Computed values

compound; symmetry; case; measured; functional; remark; result
CdSe; Pmmn; (100) surface, 8.6 Å film; -; DFT (r2SCAN); -; γ_surf 0.32 J m⁻²
Ag4Si; Cc; -; -; DFT (r2SCAN); doubtful; density of states within about 0.4 eV of the Fermi energy 0.128 states/eV per atom
ordered Zr0.75Ti0.25Rh; P4/mmm; -; -; DFT-PBEsol; without LO-TO splitting; highest Γ-point phonon frequency 246 cm⁻¹
germanium diarsenide; Pbam; two-dimensional crystal, 2 ML; bulk GeAs2 (orthorhombic GeAs2 type, Pbam): band gap = 1.06 eV; PBEsol+D3(BJ); -; computed band gap Eg 0.77 eV
YScInAl; P4mm; neutral point defect Y_In, 32-atom simulation cell; -; DFT-PBEsol; -; density of states within about 0.4 eV of the Fermi energy 0.734 states/eV per atom
NiAgCuAl4; Pm; -; -; mBEEF; doubtful: it includes the strain energy of another functional's geometry; energy of mixing ΔE_mix (reference states: Ag2CuAl4 and Ni2CuAl4, both in space group R3m) 32.50 meV per atom
La2FeAlO6; I4/m; -; -; hybrid DFT (HSE06); not the ground state; volume per atom 11.4 Å³ per atom
barium pyrovanadate(110) surface; C2/m; t_film = 18.5 Å; bulk Ba2V2O7 (P-1): band gap = 3.09 eV (powder, UV-visible absorption edge); HSE12s; -; computed band gap Eg 5.32 eV
Cd2HgS3(11-20) surface; P3m1; t_film = 4.1 Å; -; DFT (r2SCAN); -; computed lowest direct band-gap energy E_dir 2.087 eV
CuIn2Sb2(001) surface; P21/c; t_film = 11.2 Å; -; r2SCAN+D4+SOC; -; workfunction 3.96 eV
Zr3C2N(10-10) surface; P-3m1; t_film = 5.7 Å; -; hybrid DFT (HSE06); -; density of states within about 0.2 eV of the Fermi energy 0.451 states/eV per atom
TaTiSi2; R-3m; (11-20) surface, 3.6 Å film; -; DFT-PBEsol; -; density of states within about 0.2 eV of the Fermi energy 0.663 states/eV per atom
germanium monoxide; -; point defect As_O in a sheet, dopant: As, 6.25%; -; DFT (r2SCAN); -; "computed largest eigenvalue gap in the neighborhood of the Fermi level 2.174 eV; computed energy separation between the highest filled and lowest empty states 0.000 eV"
CsRbH2Cl4; I422; (100) surface, 14.3 Å film; -; hybrid DFT (HSE06); -; CBM depth below vacuum 1.36 eV
Mg3Y3PtSi2; P-62m; -; -; PET-OMat-S (machine-learned potential); -; "modulus of rigidity (Hill average) 52.59 GPa; aggregate Young's modulus Y (VRH) 128.7 GPa; C11 141.0 GPa; C12 34.98 GPa; C13 54.12 GPa; C33 128.9 GPa"
SrMg2Zn2O5; C2/m; -; -; MACE-MPA-0 (machine-learned potential); -; elastic Debye temperature θD 405.4 K
MoNi8(100) surface; I4/mmm; t_film = 3.7 Å; -; AM05; -; net magnetic moment μ 0.34 μB/atom
double perovskite strontium yttrium tantalate(010) surface; -; t_film = 11.7 Å; -; MACE-MPA-0 (machine-learned potential); -; γ_surf 1.06 J m⁻²
HgGa2Po4(101) surface; I-42m; t_film = 11.0 Å; -; hybrid DFT (HSE06); -; computed lowest direct band-gap energy E_dir 1.093 eV
Ce2Pd2Pb; P4/mbm; (100) surface, 3.9 Å film; -; DFT (r2SCAN); doubtful; density of states within about 0.2 eV of the Fermi energy 3.955 states/eV per atom
PtAu; Cmmm; -; -; vdW-DF3-opt1; doubtful: it includes the strain energy of another functional's geometry; enthalpy of formation 0.04 eV atom⁻¹
Pt3PdNi2Si6; Pmm2; -; -; DFT (r2SCAN); -; "lattice constant a 3.320 Å; b-axis lattice constant 10.03 Å; cell length c 4.867 Å; volumetric mass density 10.02 g/cm3; average nearest-neighbor distance 2.383 Å; mean interatomic distance between nickel and its 10 nearest neighbouring atoms 2.602 Å"
RbMnI3; P-1; Br substituting for I (4-fold site), 1 in 18; -; DFT (r2SCAN); -; "lattice constant a 7.541 Å; b-axis lattice constant 7.833 Å; cell length c 8.717 Å; average nearest-neighbor distance at the doped site 2.475 Å; relative change in mean atomic volume -0.853 %"
MgMnNi2N; P4/mmm; -; -; SevenNet-0 (machine-learned potential); -; volume per atom 11.4 Å³ per atom
Sc3RuPd2; P4/mmm; (110) surface, 9.1 Å film; -; DFT-PBEsol; -; density of states within about 0.2 eV of the Fermi energy 0.658 states/eV per atom
MgYRh4Sb2(11-20) surface; R-3m; t_film = 4.4 Å; -; MACE-MPA-0 (machine-learned potential); -; γ_surf 0.97 J m⁻²
CsRbTlBi; Imm2; (010) surface, 9.4 Å film; -; DFT (r2SCAN); -; "average nearest-neighbor distance 3.409 Å; film thickness t from the outermost nuclear positions 7.371 Å; shortest interatomic distance 3.041 Å"
CaP4(010) surface; P21/c; t_film = 12.9 Å; -; DFT (LDA); -; ionization energy 4.51 eV
Pd8InAl2(100) surface; C2/m; t_film = 12.9 Å; -; DFT (r2SCAN); -; workfunction 4.44 eV
Nb3W4Mo4; C2/m; -; -; PET-OMat-S (machine-learned potential); -; compression modulus 246 GPa
Ag5BiTe6; C2/m; -; -; MACE-MPA-0 (machine-learned potential); -; enthalpy of formation -0.07 eV atom⁻¹
ordered Ba0.5Sr0.25Ca0.25Se0.5S0.5; P2/m; -; -; PET-MAD-S 1.6 (machine-learned potential); -; enthalpy of formation -2.40 eV atom⁻¹